Li2Ru4Ga3(001) surface (#139) by r²SCAN+rVV10 -> surface energy 0.48 J m⁻²
Au2CuAl (#25) by DFT-PBEsol -> mean atomic volume 15.0 Å^3/atom
Ag16FeAl7B8O32 (#1) by DFT-HSE06 -> theoretical E_g 2.22 eV
La8Sc7HfO24 (#2), neutral oxygen-site vacancy, O-rich growth conditions by DFT-r2SCAN -> ΔE_f 6.43 eV
Ta2NiOs3Rh2(112) surface (#99), NM calculation by DFT-r2SCAN -> surface energy 2.70 J m⁻²
Ti23S25 (#6) by DFT-r2SCAN (remark: the magnetic order is undecided) -> largest local moment 0.22 μ_B, magnetisation μ_0M 0.02 T, magnitude of the spin polarization at the Fermi level 26 %, magnetic energy difference ΔE = E_other − E_FM (lowest-energy other order) -0.2 meV per magnetic atom
Ti3Ni2Si3(010) surface (#63), NM calculation by DFT-r2SCAN -> E_vac − E_F 3.97 eV
Rh6Sn5B2 (P-62m) by DFT-r2SCAN -> mean atomic volume 16.2 Å^3/atom [observed: volume = 15.92 Å³/atom (diffraction)]
magnesium gallium oxide (#164) by r²SCAN+rVV10 -> magnetic moment 0.00 μB/atom
NaGe10MoTe8Se4 (P3m1) by r²SCAN+rVV10 -> mean atomic volume 25.6 Å^3/atom
CuAl2PN4 (I-42m), (102) surface by DFT-r2SCAN -> surface energy 2.44 J m⁻²
Ba3Sc2W2O12 (#224), ion: Zn, by: interstitial, directions: 1 by a learned potential (on structures that it relaxed and DFT didn't) -> ML-potential diffusion barrier for interstitial zinc along the most favourable path 5.34 eV